DFT results

SrCu2O3 in Pmmn, no. 59 (-2% uniaxial strain along [001]) was studied in PBEsol, where its average volume per atom equals 12.9 Å³ per atom. Within r2SCAN+rVV10, C6HBr2N3O6 in C2, no. 5 (at 3 GPa) is found to have an average volume per atom of 12.0 Å³ per atom. Experimentally, C6HBr2N3O6 (C2) at ambient pressure has a volume of 14.61 Å³/atom (296 K, diffraction). Within r2SCAN, In2Te in Fmm2, no. 42 (remark: doubtful) is found to have an average volume per atom of 32.8 Å³ per atom. CoNiCu in P4/nmm, no. 129 was studied in MACE-MPA-0 (machine-learned potential), where its average volume per atom equals 11.3 Å³ per atom. Within HSE06, Al2InAs3 in Cmc2_1, no. 36 (-1.5% uniaxial strain along [001]) is found to have an average volume per atom of 24.4 Å³ per atom. Within SG4, Zr4NbC3N2 in R-3m, no. 166 is found to have an average volume per atom of 12.0 Å³ per atom. Within SOGGA, V4Mo3Ru2 in P-3m1 (at 4 GPa) is found to have an average volume per atom of 13.5 Å³ per atom. Within SevenNet-l3i5 (machine-learned potential), Ba8Cu3Au3Zn2 in P1, no. 1 is found to have an average volume per atom of 34.3 Å³ per atom. Within SevenNet-0 (machine-learned potential), YScNb2Si2 in Ima2, no. 46 is found to have an average volume per atom of 19.7 Å³ per atom. Co2Cu4AgTi in Pmm2, no. 25 was studied in MACE-MPA-0 (machine-learned potential), where its average volume per atom equals 13.0 Å³ per atom. Within HSEsol, Ti in P6/mmm is found to have an average volume per atom of 16.5 Å³ per atom. When Ti (P63/mmc) is measured, the volume is 17.66 Å³/atom (diffraction). Within PET-MAD-S 1.6 (machine-learned potential), MgScPt2Ga2 in P-3m1, no. 164 is found to have an average volume per atom of 16.6 Å³ per atom. C6H5NO3 in P2_1/m, no. 11 (at 4 GPa) was studied in r2SCAN+D3(BJ)-ATM, where its average volume per atom equals 8.2 Å³ per atom. As measured, C6H5NO3 (P21/m) at ambient pressure has a volume of 9.91 Å³/atom (125 K, diffraction). SnHg3S4 in Pmm2, no. 25 was studied in PBEsol, where its average volume per atom equals 27.2 Å³ per atom. Mn2CoAl3 in P4/mmm, no. 123 was studied in PET-OMat-S (machine-learned potential), where its average volume per atom equals 12.7 Å³ per atom. Within r2SCAN+rVV10, Ga3AlSe3S in P3m1 (at 4.5 GPa) is found to have an average volume per atom of 21.6 Å³ per atom. CaCoIn in Pnma, no. 62 was studied in r2SCAN (remark: doubtful: a missing or small moment may come from starting with too little spin, or none), where its average volume per atom equals 20.7 Å³ per atom. MnB4 in Immm (-2.4% biaxial strain in the (100) plane) was studied in r2SCAN, where its average volume per atom equals 7.0 Å³ per atom. Experimentally, unstrained MnB4 (C2/m) has a volume of 7.33 Å³/atom (diffraction). Within PBEsol, La2Cu2AlGa5 in Amm2 is found to have an average volume per atom of 18.7 Å³ per atom. Hg2Al3 in P-3m1 was studied in PET-OMAD-S (machine-learned potential), where its average volume per atom equals 20.5 Å³ per atom. Within PBEsol, In6AsSb5 in Pmm2 is found to have an average volume per atom of 33.5 Å³ per atom. C10H10Br2O2 in Cc, no. 9 was studied in HSE06+D3, where its average volume per atom equals 11.3 Å³ per atom. As measured, C10H10Br2O2 (Cc) has a volume of 11.84 Å³/atom (295 K, diffraction). Ca2MoO5 in I4mm, no. 107 was studied in PBEsol, where its average volume per atom equals 17.5 Å³ per atom. Fe2Co3 in P3m1, no. 156 was studied in r2SCAN, where its average volume per atom equals 11.3 Å³ per atom. ordered Sr0.5Ca0.5O in R-3m, no. 166 was studied in HSE06, where its average volume per atom equals 15.5 Å³ per atom. Within HSE12s, NbRu5CoAl5 in I-4m2, no. 119 (at 6 GPa) is found to have an average volume per atom of 12.8 Å³ per atom. W3Nb3Pt2 in Pmm2, no. 25 was studied in r2SCAN, where its average volume per atom equals 16.4 Å³ per atom. PdAl2 in Fm-3m, no. 225 (-1% biaxial strain in the (110) plane) was studied in HSE06, where its average volume per atom equals 16.9 Å³ per atom. Within HSE06, Cs2Na2HfS4 in C222, no. 21 is found to have an average volume per atom of 35.0 Å³ per atom. ordered Ba0.5Ca0.5AgAs in P-3m1, no. 164 (+0.75% uniaxial strain along [11-20]) was studied in BEEF-vdW, where its average volume per atom equals 26.1 Å³ per atom. Te2SeSO8 in Cm, no. 8 was studied in MACE-MPA-0 (machine-learned potential), where its average volume per atom equals 16.4 Å³ per atom. Ca2Cd3Cu2 in C2/m, no. 12 (+1.6% biaxial strain in the (001) plane) was studied in r2SCAN, where its average volume per atom equals 22.1 Å³ per atom.